Crystal	Symmetry	Case	Functional	Theoretical bandgap energy [eV]	experiment
(010) Pd2SiGe surface	Pmc2_1, No. 26	18.5 Å film	r²SCAN	0.00	-
alpha-lithium metaaluminate	-	-	rSCAN	7.31	-
(010) Ni2AuAg surface	C2/m, No. 12	5.5 Å film	LDA	0.00	-
beta-gallium(II) selenide	-	two-dimensional crystal, 2 layers	PBE+D3(BJ)	1.52	GaSe (P63/mmc): band gap 2.3 eV (film, 3 layers, 77 K, scanning tunnelling spectroscopy)
Ga2AlAs2Sb	I-4m2, No. 119	-	HSE06	0.91	-
NaAgSc2Te2Se2	P4/mmm	-	LDA	0.00	-
(001) Co2AlBi surface	P2_1, No. 4	10.0 Å film	GGA-PBEsol	0.00	-
δ-WN	P-6m2	(11-20) surface, 14.3 Å film	PBE+rVV10L	0.00	-
zincblende gallium(III) nitride	-	-	PBEsol+D3(BJ)	1.58	band gap 3.3 eV (zincblende, 0 K)
(11-20) PbSnSSe surface	R3m, No. 160	8.4 Å film	GGA-PBEsol	0.89	-
rhombohedral tungsten disulphide	-	two-dimensional crystal, 2 layers	HSE06@PBE	1.90	WS2 (R3m): optical gap 2.12 eV (nanostructure, 1 layer, 12 K, reflection contrast)
(010) Ga3AlN3P surface	Cm, No. 8	6.7 Å film	HSE06	2.67	-
SnS2	Fd-3m	(001) surface, 10.6 Å film	PBE0@PBE	2.48	bulk SnS2 (hexagonal, P-3m1): band gap 2.22 eV (300 K)
(110) TiAgAl2 surface	P4/mmm, No. 123	10.2 Å film	WC	0.00	-
(111) Cu3Au-type Pt3Zn surface	-	8.9 Å film	PW91	0.00	-
wurtzite zinc(II) sulfide	P6_3mc, No. 186	-	HSE06@PBE	3.21	band gap 3.91 eV (2H, 2 K, gap at Gamma)
CoNiGeSi	P4mm, No. 99	-	LDA	0.00	-
CABB (Cs2AgBiBr6)	P4/mmm, No. 123	-	HSE06	0.00	Cs2AgBiBr6 (Fm-3m): band gap 1.79 eV (single crystal, 300 K, diffuse reflectance)
Ni2TlS2	-	thin film exposing the (101) face, about 7 Å thick	GGA-PBEsol	0.00	-
TiPtSe3Te	-	two-dimensional crystal	r²SCAN	0.00	-
aluminium nitride (AlN)	-	two-dimensional crystal	HSE06	3.97	-
In5AlGa2P3Sb5	Pm, No. 6	-	WC	0.00	-
HfSeS	P2/m, No. 10	-	HSE03	0.92	-
(0001) InCu3O2 surface	R-3m, No. 166	13.1 Å film	PBE+D3(BJ)	0.43	-